Task: estimate the r2SCAN+rVV10 result for hexagonal HfSn2 [P6/mmm].
Answer: bulk elastic modulus 89 GPa

Q: What does r2SCANh give for orthorhombic W2As2O9 [Cmce]?
A: The calculated band gap Eg is 3.01 eV.

Q: What does isotropic Eliashberg theory in r2SCAN give for monoclinic Sc5SiSe5 [C2/m]?
A: The Tc (isotropic Migdal–Eliashberg) is 0.0 K.

Task: estimate the DFT-r2SCAN result for orthorhombic Fe13Pt3 [Amm2].
Answer: shear modulus 64 GPa and Young modulus 173 GPa

Q: What does DFT-r2SCAN give for orthorhombic Li13Ag3 [Amm2]?
A: The formation energy is -0.07 eV/atom.

Q: What does DFT-r2SCAN give for the (10-16) surface of Ni2NbGa [P63/mmc]?
A: The workfunction is 4.11 eV.

Task: estimate the r2SCAN+rVV10 result for tetragonal Sc2IrGa8 [P4/mmm].
Answer: magnetic moment 0.00 μB per atom

Task: estimate the r2SCAN+rVV10 result for rhombohedral InSiSe3 [R-3].
Answer: shear modulus 19 GPa and Young modulus 47 GPa

Q: What does Ziman's formula (on r2SCAN's electron-phonon coupling, with PBEsol's spin-orbit correction) give for hexagonal Zr6PtBi2 [P-62m]?
A: The phonon-limited TCR at 300 K (r2SCAN, including any SOC correction) is 0.353 % per K.

Task: estimate the DFT-r2SCAN result for tetragonal Fe3Rh [P4/mmm].
Answer: formation energy -0.17 eV/atom

Task: estimate the r2SCAN+rVV10 result for rhombohedral Ba3Lu4O9 [R3].
Answer: cell volume per atom 16.0 Å³/atom
As measured, Ba3Lu4O9 (R3) has a volume of 16.24 Å³/atom (diffraction).

Q: What does DFT-r2SCAN give for hexagonal ScZrPt6 [P63/mmc]?
A: The calculated band gap Eg is 0.00 eV.

Task: estimate the DFT-HSE06 result for orthorhombic K2C2O4 [Pbam].
Answer: calculated band gap Eg 4.43 eV

Q: What does r2SCAN+rVV10 give for tetragonal ZnScGaO4 [P4322]?
A: The bulk elastic modulus is 183 GPa.

Task: estimate the r2SCAN's bands fitted to HSE06's (with spin-orbit coupling) result for diamond cubic Si [Fd-3m] (temperature: 600, bands: hse06, carriers: holes, doping: 19).
Answer: input bandgap (HSE06+SOC) 1.12 eV

Task: estimate the DFT-r2SCAN result for a (100)-oriented surface of monoclinic LiTi3O6 [Cm].
Answer: surface energy per unit area 1.03 J/m2